Simulation summary

| crystal | symmetry | system | functional | remark | result | experiment |
|---|---|---|---|---|---|---|
| LaSeF | P63/mmc | +2% biaxial strain in the (0001) plane | DFT-PBEsol | - | calculated smallest direct gap 1.492 eV | unstrained LaSeF (P63/mmc): band gap 2.81 eV (powder, diffuse reflectance) |
| CdZn4O5 | I4/mmm | +2% biaxial strain in the (001) plane, other dimensions held | hybrid DFT (HSE06) | - | calculated smallest direct gap 2.782 eV | - |
| Y2AuMg | Fm-3m | -2% biaxial strain in the (111) plane | DFT (LDA) | - | density of states within about 0.2 eV of the Fermi level 0.872 states/eV per atom; mean Fermi velocity 3.282 10⁵ m/s | - |
| trigonal HfS$_{8}$W$_{2}$ | P-3m1 | - | rev-vdW-DF2 | - | energy of formation -0.60 eV per atom | - |
| rhombohedral Bi$_{3}$Se$_{4}$ | R-3m | -3% biaxial strain in the (0001) plane | mBEEF | - | calculated band gap 0.00 eV | - |
| Ti4CoCu8Al3 | P4/mmm | at 12 GPa | optB88-vdW | - | density of states within about 0.4 eV of the Fermi level 0.757 states/eV per atom; spin polarisation near the Fermi level -10.52 %; largest spin moment on one atom 1.136 μB | - |
| trigonal BaO$_{6}$RuTi | P-31m | - | DFT-PBEsol | - | volume 14.5 Å³ per atom | - |
| monoclinic Au$_{2}$IrLa$_{4}$Rh$_{3}$ | Cm | - | vdW-DF-cx | - | density of states within about 0.2 eV of the Fermi level 0.698 states/eV per atom | - |
| AlB2-type hafnium diboride | - | +2% uniaxial strain along [0001] | CHGNet 0.3.0 (machine-learned potential) | - | volume 10.1 Å³ per atom | unstrained HfB2 (P6/mmm): volume 9.90 Å³/atom (diffraction) |
| hexagonal PtS$_{2}$Sc$_{6}$ | P-62m | - | PET-OMAD-S (machine-learned potential) | - | lowest optical phonon at the zone centre (negative if imaginary) 77.19 cm⁻¹ | - |
| Mg4RhPd2Ag | R-3m | - | PET-OMat-S (machine-learned potential) | - | volume 16.4 Å³ per atom | - |
| hexagonal IrNi$_{5}$ | P-62m | - | rMS-RPBEl | - | net moment 0.69 μB per atom | - |
| triclinic CuLu$_{3}$O$_{6}$ | P-1 | - | DFT-PBEsol | - | volume 12.1 Å³ per atom | - |
| monoclinic MoPtSe$_{3}$Te | Pm | - | rev-vdW-DF2 | - | volume 22.2 Å³ per atom | - |
| NiVO4 | P2/c | at 4.5 GPa | DFT-PBEsol | - | volume 8.9 Å³ per atom | - |
| CsSrH3 | Pm-3m | on the lattice of CsCaH3 | DFT-PBEsol | - | hole mass (harmonic mean over directions) 0.574 m_e | - |
| monoclinic AgBr$_{2}$FeI$_{2}$ | C2 | - | MACE-MPA-0 (machine-learned potential) | doubtful: it relaxed to a cell whose proportions differ from the given one's by over 8% | bulk modulus 6 GPa | - |
| orthorhombic FeMnNi$_{4}$ | Pmmm | - | DFT-PBEsol | - | density of states within about 0.2 eV of the Fermi level 1.289 states/eV per atom; spin polarisation near the Fermi level 15.67 %; largest spin moment on one atom 2.591 μB | - |
| orthorhombic AlBiS | Cmc2$_{1}$ | -3% biaxial strain in the (001) plane, other dimensions held | DFT-PBEsol | doubtful | energy relative to the unstrained cell 16.62 meV/atom | - |
| trigonal Mg$_{4}$S$_{7}$SeZn$_{4}$ | P3m1 | - | PET-OMat-S+D3(BJ) (machine-learned potential) | - | volume 21.2 Å³ per atom | - |
| Hf2ZrPbO8 | P-42m | - | DFT-PBEsol | - | energy of formation -2.85 eV per atom | - |
| cubic FePd | Pm-3m | - | DFT (r2SCAN) | not the ground state | energy of formation -0.02 eV per atom | - |
| triclinic C$_{14}$H$_{12}$Ag$_{2}$F$_{6}$N$_{4}$S$_{4}$ | P-1 | - | DFT (LDA) | - | calculated smallest direct gap 1.454 eV | - |
| monoclinic Cd$_{2}$PSb$_{3}$Sn$_{2}$ | C2 | +2.4% biaxial strain in the (001) plane | DFT-PBEsol | - | volume 32.4 Å³ per atom | - |